Formula & Space group & Method & Result & measured \\
\hline
IrPdBi₆ & R-3, no. 148 & r2SCAN+rVV10 & Ir 5d partial density of states at the Fermi level per eV per Ir atom 0.45; Pd 4d partial density of states at the Fermi level per eV per Pd atom 0.13; Bi 6s partial density of states at the Fermi level per eV per Bi atom 0.035; Bi 6p partial density of states at the Fermi level per eV per Bi atom 0.51 & - \\
LaY₄Te₅ & Immm, no. 71 & r2SCAN+rVV10 & width of the energy range where the principal components of Re ε differ in sign 0.00 eV; average interband contribution to Im(ε) in the 800–2500 nm range 3.2 & - \\
Ti6MnGe2 & P-62m & r²SCAN & mean Mn spin magnetic moment including the spin polarization it induces 2.84 Bohr magnetons & - \\
C₉H₁₄O₄S & P-1, no. 2 & HSE & calculated minimum direct band gap 5.60 eV; calculated electronic band gap Eg with SOC included 5.58 eV & - \\
Fe(CF₃SO₃)₂·6H₂O & P-1, no. 2 & r2SCAN+U+rVV10 & volume per atom 10.2 Å^3/atom & - \\
AmBr2 & Pnma & r2SCAN+rVV10 & magnetic moment on the americium atom 6.64 Bohr magnetons & - \\
WFe₄Pt₅ & P4/mmm, no. 123 & r²SCAN & elastic constant C11 447 GPa; elastic constant C12 84.0 GPa; elastic constant C13 168 GPa; elastic constant C33 344 GPa; elastic constant C44 113 GPa; elastic constant C66 59.9 GPa & - \\
LaCu₃S₃ & R-3, no. 148 & r²SCAN & main component Vzz of the EFG tensor at La -3.84 ×10²¹ V/m²; electric field gradient asymmetry η at the lanthanum nucleus 0.00; magnitude of the La quadrupole coupling constant 19.1 MHz; maximum lanthanum nuclear quadrupole resonance (NQR) frequency 4.10 MHz; main component Vzz of the EFG tensor at Cu 1.83 ×10²¹ V/m²; electric field gradient asymmetry η at the copper nucleus 0.12 & - \\
Li₃Zr₄F₁₉ & P-1, no. 2 & r²SCAN & Bader partial charge averaged over Li sites 0.93 e; Bader partial charge averaged over Zr sites 2.90 e; Bader partial charge averaged over F sites -0.76 e & - \\
Ca₃Ni₂PdPt₆ & R-3m, no. 166 & r²SCAN & magnitude of the Pd quadrupole coupling constant 182 MHz; maximum palladium nuclear quadrupole resonance (NQR) frequency 54.6 MHz & - \\
RbCuAsCl₆ & C2, no. 5 & r2SCAN+U+rVV10 & valence band edge splitting ΔEv between spin channels 0.05 eV; spin splitting between the conduction band edges 2.72 eV & - \\
LaNiO3 & R-3c & HSE & max. abs. magnetic moment per Ni atom (within atomic spheres) 1.32 Bohr magnetons & - \\
AgInCl₅ & C2/c, no. 15 & r2SCAN+rVV10 & energy above the convex hull 61 meV/atom; atomisation energy per atom 2.79 eV/atom; crystallographic density Dx 3.67 g cm⁻³ & - \\
trifluorophenylboronic acid (C₆H₄BF₃O₂) & P2₁/c, no. 14 & r2SCAN+rVV10 & volume per atom 9.5 Å^3/atom & volume 10.10 Å³/atom (100 K, diffraction) \\
Pt₆AgIn₈ & R-3, no. 148 & r²SCAN & density of states at the Fermi level with spin-orbit coupling 0.30 per eV per atom & - \\
Rb₅Rh₂O₆ & C2/c, no. 15 & r²SCAN & energy above the convex hull 9 meV/atom; atomisation energy per atom 3.67 eV/atom; crystallographic density Dx 4.34 g cm⁻³ & - \\